We ran r2SCAN shifted to the HSE06 gap on LiAuP2 (Cc) and found that its theoretical offset of the absorption onset above the band gap is 0.44 eV, its optical absorption edge at 10 μm⁻¹ (direct transitions only) is 1.72 eV, its optical absorption coefficient for vertical transitions at a wavelength of 589 nm is 19 per μm and its ideal solar cell efficiency for a 0.5 μm thick absorber with direct absorption only is 15.2 %.

We ran r2SCAN+rVV10 on Ba₂GdInSe₅ (Cmc2₁, no. 36) and found that its splitting between the top valence band and the next same-spin band is 0.00 eV.

We ran r2SCAN on CaAu₅Al₂ (Immm, no. 71) and found that its formation energy is -0.5 eV/atom.

We ran r2SCAN+rVV10 on C₅H₄ClN₂O₂Rh (P2₁/c, no. 14) and found that its V/N is 13 A^3/atom. When it is measured, the volume is 13.30 Å³/atom (180 K, diffraction).

We ran r2SCAN on ScPdB4 (Pbam) and found that its avg. Bader vol. (Sc) is 9.8 Å^3, its avg. Bader vol. (Pd) is 14.0 Å^3 and its avg. Bader vol. (B) is 8.7 Å^3.

When Ba₂Ga₇Si (P-4m2, no. 115) is calculated with r2SCAN (remark: metallic, and in good metals electrons carry most of the heat), the Pugh ratio (K/G) is 1.53, the longitudinal acoustic velocity is 4.19 km/s, the speed of sound (transverse waves) is 2.48 km/s, the average acoustic velocity is 2.75 km/s, the characteristic Debye temperature Θ is 291 K and the theoretical minimum κ_L is 0.64 W/m·K.

When NaPuO₄ (P2₁/c, no. 14) is calculated with r2SCAN, the density-of-states mass of conduction electrons is 5.2 m₀, the conduction band effective density of states N_c at room temperature is 3e+20 cm^-3, the energy separation to the next conduction band of the same spin is 0.05 eV, the valence-band hole effective mass is 9.8 m₀, the hole density-of-states effective mass is 12 m₀ and the hole effective density of states (Nv) at room temperature is 1.1e+21 cm^-3.

When Fe₆O₅F₇ (C2, no. 5) is calculated with r2SCAN+U, the energy above the convex hull is 34 meV atom⁻¹ and the D_calc is 4.51 g/cm³.

We ran HSE06 on Ba3Si5 (Cmcm) and found that its theoretical bandgap is 0.0 eV.

We ran r2SCAN on SrNi₂Zn (R3m, no. 160) and found that its ε_2^inter(3 eV) is 9.1 and its ε_2^inter(5 eV) is 2.6.

We ran r2SCAN on LiTiVSe₄ (Cm, no. 8) and found that its density of states at the Fermi level is 0.088 per eV per atom.

When TaMnP (P-62m) is calculated with r2SCAN, the real part of the relative permittivity at 633 nm is 2.9 and the ε_2 at 633 nm is 26.

When NiSb2O6 (P321) is calculated with r2SCAN+U, the energy above the convex hull is 60 meV atom⁻¹, the D_calc is 6.80 g/cm³ and the E_form (SOC) is -1.549 eV/atom.

When MnCo₈ (I4/mmm, no. 139) is calculated with r2SCAN, the Co–Co nearest-neighbor distance is 2.40 Å and the NN Mn–Co separation is 2.55 Å.

We ran r2SCAN on Cr₇Se₈ (C2/m, no. 12) (remark: metallic, and in good metals electrons carry most of the heat) and found that its Pugh ratio (K/G) is 2.45, its longitudinal acoustic velocity is 4.62 km/s, its speed of sound (transverse waves) is 2.38 km/s, its average acoustic velocity is 2.66 km/s, its characteristic Debye temperature Θ is 294 K and its theoretical minimum κ_L is 0.72 W/m·K.

When chalcopyrite cadmium tin phosphide is calculated with r2SCAN+rVV10, the EFG tensor eigenvalue V_zz for Cd is 2.08 ×10²¹ V/m², the EFG asymmetry parameter η at the Cd site is 0.00, the EFG tensor eigenvalue V_zz for Sn is -0.22 ×10²¹ V/m², the EFG asymmetry parameter η at the Sn site is 0.00, the EFG tensor eigenvalue V_zz for P is -6.16 ×10²¹ V/m² and the EFG asymmetry parameter η at the P site is 0.78.

We ran r2SCAN on Sr4Pd3P (Pmm2) and found that its L* is 67, its color coordinate a* is 2, its CIE 1976 b* coordinate is 0.00 and its C* is 2.

We ran r2SCAN+rVV10 on Rb₂CuBr₃ (Pnma, no. 62) and found that its G is 9.7 GPa, its elastic modulus (E) is 25.2 GPa, its transverse contraction ratio is 0.29, its D_calc is 4.14 g/cm³, its B is 19.9 GPa and its universal anisotropy factor A_U is 0.29.

We ran r2SCAN on AcAg₂ (P6/mmm, no. 191) and found that its ε_2^inter(3 eV) is 3.4 and its ε_2^inter(5 eV) is 4.6.

We ran r2SCAN on Y2NiSb (Pnma) and found that its theoretical bandgap is 0.0 eV.

We ran r2SCAN on TiP₂O₇ (titanium pyrophosphate) (P2₁/c, no. 14) and found that its formation energy is -2.7 eV/atom.

When Pd₈AuIn₂ (C2/m, no. 12) is calculated with r2SCAN, the unscreened intraband plasma energy is 4.82 eV, the minimum principal-axis bare plasma energy ħω_p,min is 4.28 eV, the quasi-static Q_LSPR (−ε_1/ε_2) at 633 nm is 0.47, the fraction of incident sunlight absorbed by an opaque specimen is 35 %, the visible transmittance T_vis at a film thickness of 10 nm is 28 % and the spectral width of the hyperbolic regime is 0.00 eV.

When Mg₃PdPt (Cmcm, no. 63) is calculated with r2SCAN, the ε_2^inter(3 eV) is 8.2 and the ε_2^inter(5 eV) is 4.0.

We ran r2SCAN on HfTiIr (Imma, no. 74) and found that its elastic constant C11 is 251 GPa, its elastic constant C12 is 90.8 GPa, its elastic constant C13 is 178 GPa, its elastic constant C22 is 412 GPa, its elastic constant C23 is 124 GPa and its elastic constant C33 is 319 GPa.

When Cs2SrHg2I6 (C2/m) is calculated with r2SCAN+rVV10, the Hg–Hg nearest-neighbor distance is 2.63 Å, the NN Hg–I separation is 2.87 Å, the NN Sr–I separation is 3.25 Å and the NN Cs–I separation is 3.84 Å.

We ran r2SCAN on MgCu5Zn7 (Imm2) and found that its ε_2^inter(0.5 eV) is 72, its ε_2^inter(0.75 eV) is 86, its ε_2^inter(1 eV) is 72, its ε_2^inter(1.25 eV) is 55, its ε_2^inter(1.5 eV) is 46 and its ε_2^inter(2 eV) is 23.

When ZrIr2Zn (Fm-3m) is calculated with r2SCAN, the unscreened intraband plasma energy is 2.12 eV, the lowest plasmon frequency is 14.75 eV, the quasi-static Q_LSPR (−ε_1/ε_2) at 633 nm is 0.38, the fraction of incident sunlight absorbed by an opaque specimen is 43 %, the visible transmittance T_vis at a film thickness of 10 nm is 33 % and the mean imaginary part of the interband dielectric function from 800 to 2500 nm is 45.

We ran r2SCAN on HfTaC (P3m1) and found that its intraband plasma frequency is 4.33 eV, its Fermi-surface rms average of v_F is 3.73 ×10⁵ m/s, its interconnect figure of merit ρλ is 10.9 ×10⁻¹⁶ Ω m², its ω_p,min is 4.31 eV, its maximum plasma frequency is 4.34 eV and its resistivity–mean free path product along the best axis is 10.8 ×10⁻¹⁶ Ω m².

We ran r2SCAN on RbSm(CO₃)₂ (C2/c, no. 15) and found that its effective electron mass at 5° to the a* axis is 0.91 m₀, its electron effective mass m_e* along the b direction is 1.0 m₀ and its electron effective mass in a direction tilted 5 degrees from the c axis is 2.6 m₀.

When VF₃·3H₂O (R3m, no. 160) is calculated with r2SCAN+U+rVV10, the number of electrons in occupied 3d states per V atom is 3.0, the occupied V 3d band center relative to the valence band maximum is -2.05 eV, the number of electrons in occupied 2p states per O atom is 5.0, the occupied O 2p band center relative to the valence band maximum is -5.29 eV, the number of electrons in occupied 1s states per H atom is 0.3 and the occupied H 1s band center relative to the valence band maximum is -8.41 eV.

When Mg3HgO4 (Pmn21) is calculated with GW (G0W0@r2SCAN), the theoretical bandgap is 3.2 eV.

When Mg₁₄NiCu (Amm2, no. 38) is calculated with r2SCAN, the intraband plasma frequency is 5.47 eV, the Fermi-surface rms average of v_F is 8.59 ×10⁵ m/s, the interconnect figure of merit ρλ is 15.0 ×10⁻¹⁶ Ω m², the ω_p,min is 5.22 eV, the maximum plasma frequency is 5.67 eV and the resistivity–mean free path product along the best axis is 14.3 ×10⁻¹⁶ Ω m².